Formula	Symmetry	Case	Functional	Remark	Result	observed
Al5Nb	Cm	-	DFT-PBEsol	-	bulk modulus B0 107 GPa	-
Bi2Sc6SbS3	C2/m	+0.8% uniaxial strain along [010]	HISS	-	theoretical energy gap 0.00 eV	-
WS3 (tungsten(VI) sulfide)	Imma	-	DFT-HSE06	-	formation energy -0.16 eV atom⁻¹	-
NaO3 (sodium ozonide)	P21	-1% uniaxial strain along [001]	vdW-DF-C09	-	average volume per atom 13.1 Å^3/atom	unstrained NaO3 (Imm2): volume 13.33 Å³/atom (diffraction)
SnPdS2	R-3m	on the lattice of PdSnSe2	DFT-HSE06	-	theoretical energy gap 0.00 eV	-
PtRu3Zr2Si3	Amm2	-	DFT-HSE06	-	theoretical energy gap 0.00 eV	-
Ti6O	Cmmm	-	WC	-	theoretical energy gap 0.00 eV	-
Al4Cu3Ti	P4/mmm	-	SevenNet-l3i5 (machine-learned potential)	doubtful: it relaxed to a cell whose proportions differ from the given one's by over 8%	C44 31.33 GPa; Poisson's ratio from the Hill-averaged bulk and shear moduli 0.365; isotropic aggregate VP 5.568 km s⁻¹; polycrystalline shear wave velocity 2.564 km s⁻¹; Debye temperature from elastic constants 354.7 K	-
NaSbN2	R-3m	-	DFT-PBEsol	-	mass density 5.704 g/cm³; mean distance to the closest neighbouring atom 2.250 Å; cell length a 3.176 Å; unit-cell edge length c 17.27 Å; average distance from the Sb site to its 6 nearest neighbors 2.156 Å	-
Fe2MnGe3	Cmmm	-	DFT-PBEsol	-	electronic density of states near the Fermi level (within about 0.2 eV) 0.634 states/eV per atom; electron spin polarization in an energy window around EF -50.15 %; largest single-site spin moment (m_max) 1.847 μB	-
Ga2Zn2Y	I4/mmm	-	SevenNet-l3i5 (machine-learned potential)	-	minimum optical phonon frequency ω_min at the Γ point (imaginary modes negative) 45.59 cm⁻¹	-
HfTe	P-6m2	at 8 GPa	rev-vdW-DF2	-	theoretical energy gap 0.00 eV	-
ordered In0.8Al0.2N	R3m	-	GFN1-xTB (tight binding)	-	C44 29.68 GPa; Poisson's ratio from the Hill-averaged bulk and shear moduli 0.321; hardness (Vickers, empirical estimate) 4.880 GPa; isotropic aggregate VP 4.658 km s⁻¹; polycrystalline shear wave velocity 2.392 km s⁻¹; Debye temperature from elastic constants 314.2 K	-
ZnAgCu2	Pm	-	DFT-PBEsol	doubtful	average electron speed at the Fermi level 9.998 10⁵ m/s	-
wurtzite indium monoarsenide	-	-1.6% uniaxial strain along [0001]	DFT-r2SCAN	-	cell length a 4.326 Å; unit-cell edge length c 6.970 Å; mass density 5.580 g/cm³; mean distance to the closest neighbouring atom 2.632 Å; minimum first-shell distance around As 2.632 Å; maximum first-shell bond length around arsenic 2.639 Å	unstrained InAs (F-43m): density 5.68 g/cm³ (300 K); unstrained InAs (wurtzite, P63mc): a = 4.274 Å
Ta2O5 (tantalum(V) oxide)	C2/m	at 6 GPa	DFT-PBEsol	without LO-TO splitting	highest optical phonon frequency at Γ 998 cm⁻¹	-